{"formula": "Fe", "sg": "Fm-3m, cubic", "observed": "Fe (Im-3m): longitudinal speed of sound 6 km/s (298 K, isotropic average from elastic moduli), transverse speed of sound 3.26 km/s; Fe (α, Im-3m): Debye temperature 467 K (bulk)", "xc": "PET-OMat-S (machine-learned potential)", "longitudinal sound speed in the polycrystalline material [km s⁻¹]": 5.189, "polycrystalline shear wave velocity [km s⁻¹]": 3.335, "θ_D from the mean sound velocity [K]": 500.8}
{"formula": "(001) CrB surface", "sg": "Cmcm, orthorhombic", "case": "15.9 Å film", "xc": "PBEsol", "mean nearest-neighbour (NN) spacing [angstrom]": 1.942, "separation of the film's two opposite outermost atomic planes [angstrom]": 14.47, "minimum interatomic distance [angstrom]": 1.740}
{"formula": "HfTiPtSe6", "sg": "P3m1, trigonal", "case": "neutral vacancy on the titanium sublattice (V_Ti), 36-atom cell, from the pure elements", "xc": "PBE+D3(BJ)", "energy of formation [eV]": 5.22}
{"formula": "Mo2WO9", "sg": "Cmmm, orthorhombic", "xc": "r2SCAN", "remark": "doubtful: the gap is so narrow that the bands may be inverted", "m_e* [m₀]": 0.23}
{"formula": "(001) WAl12 surface", "sg": "Im-3, cubic", "case": "11.3 Å film", "xc": "PBEsol", "work function φ [eV]": 4.09}
{"formula": "ordered In0.25Ga0.25Al0.5Sb", "sg": "Amm2, orthorhombic", "case": "cadmium on the gallium site (Cd_Ga), 1 in 4", "xc": "PBE+D3", "remark": "doubtful: it includes the strain energy of another functional's geometry", "energy of substitution [eV]": 0.44}
{"formula": "LiNbO3-type MgTiO3", "observed": "MgTiO3 (R-3): bulk modulus 161 GPa (single crystal, high-pressure single-crystal X-ray diffraction)", "xc": "rigid-ion Morse (force field)", "B_0 [GPa]": 195}
{"formula": "ordered InAl0.5Ga0.5O3", "sg": "Cm, monoclinic", "xc": "r2SCAN", "m_e* [m₀]": 0.26}
{"formula": "(11-20) CuPt-ordered GaP0.5As0.5 surface", "sg": "R3m, rhombohedral", "case": "5.9 Å film", "xc": "r2SCAN", "remark": "doubtful: it includes the strain energy of another functional's geometry", "specific surface energy [J m⁻²]": 0.85}
{"formula": "ordered In0.625Al0.375P0.25Sb0.75", "sg": "Pm, monoclinic", "xc": "PBEsol", "remark": "doubtful", "Voigt–Reuss–Hill shear modulus [GPa]": 24.63, "polycrystalline Young's modulus (Hill) [GPa]": 63.37, "Poisson's ratio (Voigt–Reuss–Hill average)": 0.286, "empirically estimated Vickers hardness [GPa]": 3.720, "longitudinal sound speed in the polycrystalline material [km s⁻¹]": 4.045, "polycrystalline shear wave velocity [km s⁻¹]": 2.214}
{"formula": "YScAl4N6", "sg": "Pm, monoclinic", "xc": "mBJ", "m_e* [m₀]": 0.63}
{"formula": "Hf2ZrSe3Te3", "sg": "Cm, monoclinic", "case": "nanosheet, 1 layer", "xc": "PBE+D3(BJ)", "work function φ [eV]": 4.85}
{"formula": "ordered Ta0.5Nb0.5SSe", "sg": "P-6m2, hexagonal", "case": "antimony on the niobium site (Sb_Nb), 1 in 4", "xc": "LDA", "remark": "doubtful: it includes the strain energy of another functional's geometry", "energy of substitution [eV]": 4.11}
{"formula": "Sn2SSe3", "sg": "Pm", "xc": "PBE+D3(BJ)", "average spacing between adjacent layers [angstrom]": 5.960}
{"formula": "Ni2CuZn", "sg": "Fm-3m", "case": "(110) surface, 6.0 Å film", "xc": "PBEsol", "work function φ [eV]": 4.96}
{"formula": "ordered Na0.25Li0.75H2N", "sg": "I-4, tetragonal", "case": "neutral vacancy on the lithium sublattice (V_Li) (6-fold site), 32-atom cell", "xc": "PBEsol", "net spin magnetic moment per cell [μ_B]": 1, "maximum spin magnetic moment on a single atom [μ_B]": 0.136}